First-principles data

Q: What does HSEsol give for tetragonal La2TmO4I in P4/mmm, tetragonal?
A: The magnetization M is 0.25 μB per atom.

Q: What does HSE06 give for tetragonal Ga3In2As4P in I-4m2, tetragonal (remark: doubtful: it includes the strain energy of another functional's geometry)?
A: The E_form is -0.40 eV/atom.

Q: What does HISS+SOC give for tetragonal CuAgPt in I4mm, tetragonal?
A: The volume is 14.7 Å^3/atom.

Task: estimate the HSEsol result for tetragonal AuMoTi2 in P4/mmm, tetragonal.
Answer: volume 15.8 Å^3/atom

Task: estimate the HSE06 result for Au5InP in P4/mmm (remark: doubtful: it includes the strain energy of another functional's geometry).
Answer: E_form 0.05 eV/atom

Task: estimate the PBEsol result for monoclinic CdCu2GeSeSTe2 in Cm, monoclinic.
Answer: volume 24.3 Å^3/atom

Q: What does PBEsol give for Li4BaSb2 in R-3m?
A: The volume is 24.0 Å^3/atom.

Q: What does PBEsol give for orthorhombic Sn2MgAs2 in Cmc2_1, orthorhombic?
A: The ρ_calc is 5.667 g/cm^3, the average nearest-neighbor distance is 2.771 Å, the unit cell dimension a is 4.399 Å, the unit-cell parameter b is 16.20 Å, the lattice constant c is 6.771 Å and the average first-shell bond length around the As site is 2.916 Å.

Task: estimate the PBEsol result for CaAl2SeTe3 in P1.
Answer: E_form -0.81 eV/atom

Q: What does DD-r2SCANH give for tetragonal Ga2Ca3O6 in I4/mmm, tetragonal (3 GPa)?
A: The calculated minimum direct band gap is 5.578 eV.

Task: estimate the SevenNet-0 (machine-learned potential) result for tetragonal NiRuSc2 in P4/mmm, tetragonal (5 GPa) (remark: without LO-TO splitting).
Answer: ω_max(Γ) 260 cm⁻¹

Q: What does LDA give for orthorhombic lutetium orthotantalate in Cmc2_1, orthorhombic?
A: The volume is 12.7 Å^3/atom.
Measurements on LuTaO4 (P2/c) find a volume of 11.92 Å³/atom (diffraction).

Q: What does HSE06 give for monoclinic ordered Sc0.5Ga0.5N in P2/m, monoclinic (under biaxial strain of +2.4% in the (100) plane)?
A: The lowest zone-centre optic mode frequency (negative when imaginary) is -97.65 cm⁻¹.

Q: What does HSE06+BSE give for cubic InB3N4 in P-43m, cubic (under biaxial strain of -1% in the (111) plane)?
A: The n at 589 nm including e–h interaction is 2.390.

Q: What does AM05 give for AuSn in P6/mmm?
A: The lowest zone-centre optic mode frequency (negative when imaginary) is -41.55 cm⁻¹.

Q: What does AM05 give for rhombohedral zinc monoxide in R3m, rhombohedral (+3% axial strain in the [0001] direction)?
A: The calculated energy band gap is 0.69 eV.
In experiments on unstrained ZnO (hexagonal), the band gap is 3.44 eV (direct, at low temperature).

Q: What does r2SCAN give for rhombohedral Mo2V3 in R-3m, rhombohedral (3 GPa)?
A: The DOS within ~0.2 eV of EF is 0.797 states/eV per atom.

Task: estimate the PET-OMAD-S+D3(BJ) (machine-learned potential) result for In2GaAlN4 in R3m.
Answer: E_form -0.50 eV/atom

Q: What does r2SCAN give for orthorhombic ordered Sn0.5Si0.5O2 in Cmmm, orthorhombic (under biaxial strain of -4.5% in the (001) plane)?
A: The volume is 9.3 Å^3/atom.

Q: What does HSE06 give for trigonal Sn3Se4Te2 in P-3m1, trigonal?
A: The DOS within ~0.2 eV of EF is 0.090 states/eV per atom.

Q: What does EAM (force field) give for PdPt5Ag2 in Immm (-1.6% uniaxial strain along [001]) (remark: without LO-TO splitting)?
A: The ω_max(Γ) is 218 cm⁻¹.

Task: estimate the r2SCAN result for B3Al2As4Sb in R3m.
Answer: ρ_calc 4.630 g/cm^3, average nearest-neighbor distance 2.210 Å, unit cell dimension a 3.701 Å, lattice constant c 46.06 Å and average B-site bond length (4 nearest neighbors) 2.219 Å

Task: estimate the HSE12s result for monoclinic GaAlZn2La2 in Cm, monoclinic.
Answer: DOS within ~0.4 eV of EF 0.476 states/eV per atom

Task: estimate the r2SCAN+D3(BJ) result for trigonal Hf3S3Se2Te in P3m1, trigonal (under biaxial strain of +1.5% in the (0001) plane).
Answer: lowest zone-centre optic mode frequency (negative when imaginary) 17.38 cm⁻¹